We ran MACE-MPA-0 (machine-learned potential) on tetragonal TiBaO₃ in P4mm (-0.5% uniaxial strain parallel to [001]) (remark: without LO-TO splitting) and found that its highest Γ-point phonon frequency is 546 cm⁻¹. In experiments on unstrained TiBaO3 (P4mm), the highest zone-centre phonon is 519 cm⁻¹ (polycrystal, Raman).

We ran PBEsol on tetragonal ordered Sn₀.₅Si₀.₅C in P4̄m2 (lattice parameters set to TiSiC₂ values) (remark: without LO-TO splitting) and found that its highest Γ-point phonon frequency is 804 cm⁻¹.

When Ba2YTaO6 in P4/mmm is calculated with MACE-MPA-0+D3(BJ) (machine-learned potential) (remark: without LO-TO splitting), the highest Γ-point phonon frequency is 789 cm⁻¹.

When a sheet of niobium cobalt telluride NbCoTe₂ (biaxial in-plane strain ε = -1%) is calculated with PBEsol (remark: without LO-TO splitting), the highest Γ-point phonon frequency is 305 cm⁻¹.

When trigonal ordered Cd₀.₇₅Zn₀.₂₅Te in P3m1 is calculated with PBE (remark: without LO-TO splitting), the highest Γ-point phonon frequency is 173 cm⁻¹.

We ran PET-OMat-S (machine-learned potential) on PtAg2Au3 in P4mm (remark: without LO-TO splitting) and found that its highest Γ-point phonon frequency is 165 cm⁻¹.

When tetragonal lutetium nickel silicide LuNi₂Si₂ in I4/mmm (-3% (001) biaxial strain) is calculated with PBEsol (remark: without LO-TO splitting), the highest Γ-point phonon frequency is 443 cm⁻¹.

When monoclinic ordered Sc₀.₅In₀.₅N in Cm is calculated with SevenNet-0 (machine-learned potential) (remark: without LO-TO splitting), the highest Γ-point phonon frequency is 601 cm⁻¹.

We ran PBE on cubic LiAg₂Pb intermetallic in Fm3̄m (lattice parameters set to LiAg₂Sn values) (remark: without LO-TO splitting) and found that its highest Γ-point phonon frequency is 270 cm⁻¹.

When monoclinic ordered GaSe₀.₂₅S₀.₇₅ in Pm is calculated with PBEsol (remark: without LO-TO splitting), the highest Γ-point phonon frequency is 377 cm⁻¹.

We ran PBEsol on rhombohedral ordered Al₁.₅Ga₀.₅O₃ in R3 (external pressure of 8 GPa) (remark: without LO-TO splitting) and found that its highest Γ-point phonon frequency is 754 cm⁻¹.

When WC-type MoN (-3% equibiaxial strain in (101̄0), other strain components zero) is calculated with SevenNet-0 (machine-learned potential) (remark: without LO-TO splitting), the highest Γ-point phonon frequency is 464 cm⁻¹.

We ran RPBE on fluorite-type Al₂Pt (+1% (001) biaxial strain) (remark: without LO-TO splitting) and found that its highest Γ-point phonon frequency is 291 cm⁻¹.

We ran PBE on tetragonal ordered AlAs₀.₅Sb₀.₅ in P4̄m2 (remark: without LO-TO splitting) and found that its highest Γ-point phonon frequency is 348 cm⁻¹.

We ran MACE-MPA-0 (machine-learned potential) on trigonal ordered Ge₀.₅Si₂Sn₀.₅C₂ in P3m1 (remark: doubtful: it relaxed to a cell whose proportions differ from the given one's by over 8%; without LO-TO splitting) and found that its highest Γ-point phonon frequency is 807 cm⁻¹.

When InGa3S4 in P3m1 is calculated with PET-OMat-S+D3(BJ) (machine-learned potential) (remark: without LO-TO splitting), the highest Γ-point phonon frequency is 343 cm⁻¹.

When a sheet of InSbSeTe₂ (lattice parameters set to BiSbSeTe₂ values) is calculated with PET-OMAD-S (machine-learned potential) (remark: without LO-TO splitting), the highest Γ-point phonon frequency is 177 cm⁻¹.

When orthorhombic cobalt nickel silicide Co₅NiSi₃ in Amm2 is calculated with MACE-MPA-0 (machine-learned potential) (remark: without LO-TO splitting), the highest Γ-point phonon frequency is 446 cm⁻¹.

We ran PET-OMat-S (machine-learned potential) on trigonal bismuth indium nitride Bi₂InN₃ in P3̄m1 (remark: without LO-TO splitting) and found that its highest Γ-point phonon frequency is 423 cm⁻¹.

When trigonal ordered In₀.₅Al₀.₅N in P3m1 is calculated with CHGNet 0.3.0+D3(BJ) (machine-learned potential) (remark: without LO-TO splitting), the highest Γ-point phonon frequency is 666 cm⁻¹.

When cubic AuAgCd₂ intermetallic in Fm3̄m is calculated with PET-OMat-S (machine-learned potential) (remark: without LO-TO splitting), the highest Γ-point phonon frequency is 117 cm⁻¹.

When a sheet of tantalum selenide TaSe₂ (uniaxially strained by +1.5% along a shortest lattice vector) is calculated with MACE-MPA-0 (machine-learned potential) (remark: without LO-TO splitting), the highest Γ-point phonon frequency is 245 cm⁻¹.

When hexagonal BaAu₂ intermetallic in P6/mmm is calculated with PBEsol (remark: without LO-TO splitting), the highest Γ-point phonon frequency is 110 cm⁻¹.

When trigonal calcium cadmium arsenide CaCd₂As₂ in P3̄m1 (-1.5% equibiaxial strain in (0001), other strain components zero) is calculated with PBEsol+D3 (remark: without LO-TO splitting), the highest Γ-point phonon frequency is 204 cm⁻¹.